We ran PBE on CdHgZnTe3 in P3m1 (-3.6% biaxial strain in the (0001) plane) and found that its lowest q = 0 optical phonon frequency ν_opt (minus sign if imaginary) is -25.36 cm-1. We ran WC on InN in F-43m (+3% biaxial strain in the (111) plane) (remark: without LO-TO splitting) and found that its highest Γ-point phonon frequency is 433 cm-1. Experiment gives InN (F-43m) a highest zone-centre phonon of 457 cm⁻¹ (film, Raman scattering). When monoclinic RbFeTe2 in C2/c, no. 15 (in the KFeTe2 lattice) is calculated with PBE, the magnetic moment per atom is 0.00 μB per atom. When monoclinic In2GaAlS6 in Cm, no. 8 is calculated with PBEsol, the crystallographic density D_x is 3.954 g cm⁻³, the mean nearest-neighbour distance is 2.382 angstrom, the lattice parameter a is 13.06 angstrom, the b is 3.654 angstrom, the unit-cell edge length c is 10.01 angstrom and the β (conventional cell) is 114.1 degrees. When trigonal K3LiCr2O8 in P-3m1, no. 164 is calculated with MACE-MPA-0 (machine-learned potential), the atomic volume is 15.8 Å3/atom. When orthorhombic LiTi3O4 in Cmmm, no. 65 (external pressure of 10 GPa) is calculated with r2SCAN, the lattice parameter a is 5.896 angstrom, the b is 8.127 angstrom, the unit-cell edge length c is 2.905 angstrom, the crystallographic density D_x is 5.119 g cm⁻³, the mean nearest-neighbour distance is 2.004 angstrom and the shortest O–neighbor distance in the first coordination shell is 1.932 angstrom. We ran PBEsol on rhombohedral Ba2PCl in R-3m, no. 166 (+3% biaxial strain in (10-10), no Poisson relaxation) (remark: doubtful) and found that its ε(0) is 20.1. We ran r2SCAN on cubic AuIn in Pm-3m, no. 221 and found that its N(E) within ~0.2 eV of E_F is 0.413 states/eV per atom and its relative total energy (Cm phase taken as zero) is 2.45 meV/atom. When LaCr4Cu3O12 in Immm is calculated with PBE+U, the lattice parameter a is 7.434 angstrom, the b is 7.450 angstrom and the unit-cell edge length c is 7.453 angstrom. When hexagonal HfOsSi in P-62m, no. 189 (uniaxial [11-20] strain of +1.2%) is calculated with PET-OMAD-S (machine-learned potential), the strain energy per atom is 1.801 meV/atom and the uniaxial tensile stress (negative in compression) is 3.208 GPa. We ran HSE06@PBE on Al3PAs2 in P3m1 (+1.5% biaxial strain in the (0001) plane) and found that its calculated E_g^dir is 2.710 eV. We ran EAM (force field) on h-TiAl2 (+2% [010] uniaxial strain, lateral dimensions fixed) and found that its strain energy per atom is 3.626 meV/atom and its uniaxial tensile stress (negative in compression) is 3.384 GPa. We ran SevenNet-l3i5 (machine-learned potential) on Ga4Al2N3P3 in P3m1 (at 9 GPa) and found that its atomic volume is 14.5 Å3/atom. When orthorhombic CsCNS in Pnma, no. 62 (shear strain of +1.2% between the [010] and [001] directions) is calculated with PBEsol+D3(BJ), the electron effective mass m* is 0.91 mₑ. We ran LDA on tetragonal MoNi in P4/mmm, no. 123 and found that its N(E) within ~0.2 eV of E_F is 1.107 states/eV per atom, its average v_F is 3.928 10⁵ m/s, its directionally averaged bare plasma frequency is 7.171 eV, its intraband plasma energy for polarisation parallel to the basal plane is 7.677 eV, its c-axis Drude plasma frequency is 6.032 eV and its ρ × λ (directional average) is 5.266 10⁻¹⁶ Ω m². We ran r2SCAN+rVV10 on TaWMo2Se8 in Cm (+2.25% uniaxial strain along [010], other dimensions held) (remark: doubtful) and found that its N(E) within ~0.4 eV of E_F is 0.245 states/eV per atom. We ran PET-OMat-S (machine-learned potential) on epsilon-GaTe in P-6m2 (remark: doubtful: it includes the strain energy of another functional's geometry) and found that its relative total energy (P63/mmc phase taken as zero) is 0.32 meV/atom. When smithsonite (ZnCO3) (external pressure of 20 GPa) is calculated with HSE06@PBE, the calculated energy band gap is 6.11 eV. When NaSrNiO3 in Cmce is calculated with PBE+U, the magnetic moment per atom is 0.00 μB per atom. When a 2D sheet of GeSb2SeTe3 is calculated with PBEsol, the calculated E_g^dir is 0.471 eV. When TlGaS2 in P-6m2 is calculated with PBE+rVV10L, the electron effective mass m* is 0.08 mₑ. We ran PBEsol on GeTe in P63/mmc and found that its atomic volume is 32.3 Å3/atom. Experimentally, GeTe (Fm-3m) has a volume of 26.81 Å³/atom (diffraction). When tetragonal Ga4Al2P3Sb3 in P-4m2, no. 115 (uniaxial [110] strain of +1.2%) is calculated with SevenNet-0 (machine-learned potential), the atomic volume is 24.9 Å3/atom. We ran PET-MAD-S 1.6 (machine-learned potential) on rhombohedral TlInNP in R3m, no. 160 (external pressure of 6 GPa) and found that its atomic volume is 19.8 Å3/atom. We ran MACE-MPA-0 (machine-learned potential) on rhombohedral Sn2Te3S in R-3m, no. 166 and found that its heat of formation is -0.17 eV/atom. We ran PBEsol on hexagonal KNbSe2 in P6_3/mmc, no. 194 (-1% equibiaxial strain in (0001)) and found that its atomic volume is 21.8 Å3/atom. Experimentally, unstrained KNbSe2 (P63/mmc) has a volume of 22.34 Å³/atom (diffraction). We ran MACE-MPA-0 (machine-learned potential) on KAlZr2O6 in P4/mmm and found that its heat of formation is -2.43 eV/atom. We ran PET-OMAD-S (machine-learned potential) on HfVMoC2 in R3m and found that its B_0 is 222 GPa. When orthorhombic Pb2HfTiO6 in Pmm2, no. 25 (+0.8% equibiaxial strain in (001)) is calculated with PBE (remark: doubtful), the m_h* (harmonic average over directions) is 0.569 mₑ. When TiSi2O6 in C222 is calculated with r2SCAN (remark: doubtful), the electron effective mass m* is 3.53 mₑ. When orthorhombic TiTaAl6 in Cmmm, no. 65 (+3% equibiaxial strain in (001)) is calculated with EAM (force field), the strain energy per atom is 10.63 meV/atom and the half-trace of the in-plane stress tensor (compression negative) is 2.726 GPa. When tetragonal CoCuMo2 in P4/mmm, no. 123 is calculated with PBEsol, the N(E) within ~0.2 eV of E_F is 1.000 states/eV per atom, the average v_F is 3.499 10⁵ m/s, the c-axis Drude plasma frequency is 4.337 eV, the ρ × λ (directional average) is 6.399 10⁻¹⁶ Ω m², the resistivity–mean free path product in the basal plane is 5.277 10⁻¹⁶ Ω m² and the ρλ product along [001] is 11.13 10⁻¹⁶ Ω m².